Calculated properties

According to r2SCAN, Si4GeC3 [P-43m] (+0.8% biaxial strain in the (001) plane) has a lowest optical phonon at the zone centre (negative if imaginary) of 216.0 cm⁻¹.
According to LDA+U, Au2SrO2 [I41/amd] has a mean electron mass of 0.09 m_e.
Experiment gives unstrained MgSiO3 (R-3) a highest zone-centre phonon of 802 cm⁻¹ (powder, 293 K, Raman spectroscopy). At the HSE06 level, MgSiO3 ilmenite (+4.5% shear strain between [11-20] and [0001]) (remark: without LO-TO splitting) shows a top optical phonon of 827 cm-1.
According to MS2, Al2SiS [I-42d] (remark: doubtful: it includes the strain energy of another functional's geometry) has an energy of formation of -0.5 eV/atom.
At the BLYP level, Ag2SrSe2 [R-3m] shows a lowest optical phonon at the zone centre (negative if imaginary) of 64.97 cm⁻¹.
At the r2SCAN level, GaNi2Sc2 [Immm] (on the lattice of Sc2Ni2Si) shows a calculated band gap of 0.0 eV.
At the HISS level, CuZn2Pt [Cmmm] shows a lowest optical phonon at the zone centre (negative if imaginary) of 68.42 cm⁻¹.
At the PET-MAD-S 1.6 (machine-learned potential) level, Sn2CdPbTe2Se2 [Pmmm] shows an energy of formation of -0.4 eV/atom.
At the HSE06 level, SnZr3H [Pm-3m] (remark: without LO-TO splitting) shows a top optical phonon of 934 cm-1.
At the HSE06 level, Zn4OTe3 [P-43m] (+3% biaxial strain in the (001) plane) shows a volume of 24 Å³/atom.
According to evGW0@r²SCAN, SrAs2Se2S2 [P1] has a calculated band gap of 2.4 eV.
According to rVV10, Sn2CuIrMg4 [P-6m2] has an energy of formation of -0.2 eV/atom.
According to r2SCAN, Cu4Ti3 [I4/mmm] (+1% uniaxial strain along [001]) has a net moment of 0.1 μB/atom.
According to PET-MAD-S 1.6 (machine-learned potential), PtNb3Ta [Cmmm] has a transverse speed of sound in a polycrystal of 2.057 km/s and an elastic Debye temperature of 265.2 K.
According to LDA, TaNi [P4/nmm] (+1.5% biaxial strain in the (001) plane) has a density of states within about 0.2 eV of the Fermi level of 0.575 states/eV per atom, a mean Fermi velocity of 4.277 10⁵ m/s, an energy relative to the unstrained cell of 6.265 meV/atom and a mean in-plane stress, positive in tension of 4.816 GPa.
According to r²SCAN+rVV10, SnW2Se5Te [Cm] has an energy of formation of -0.3 eV/atom.
At the SCAN0 level, InZn2AgSe4 [I-42m] (-4.5% biaxial strain in the (001) plane, other dimensions held) shows a calculated smallest direct gap of 2.632 eV, an energy relative to the unstrained cell of 47.48 meV/atom and a mean in-plane stress, positive in tension of -7.314 GPa.
According to vdW-DF3-opt2, Nb3V2Cr [Cmmm] has a density of states within about 0.2 eV of the Fermi level of 1.438 states/eV per atom.
According to r2SCAN, PdLaGe2Si [I4mm] has a lowest optical phonon at the zone centre (negative if imaginary) of 95.31 cm⁻¹.
According to HSE06, smithsonite (ZnCO3) [R-3c] has a calculated smallest direct gap of 6.815 eV.
According to PBEsol, Pt2Ru [P-3m1] has an energy of formation of 0.0 eV/atom.
According to HSE06+D3(BJ), Pt3SSe5 [R3] (remark: doubtful: it relaxed to a cell whose proportions differ from the given one's by over 8%) has a calculated band gap of 0.0 eV.
At the HSE06 level, TiCs2Se3 [Cmcm] shows an energy of formation of -1.4 eV/atom.
According to r2SCAN, Pb3Cd2S2Te3 [R3m] (on the lattice of Cd2Hg3S2Te3) has a mean distance to the nearest neighbour of 2.769 Å and a mean distance from the Pb site to its 4 nearest neighbours of 2.951 Å.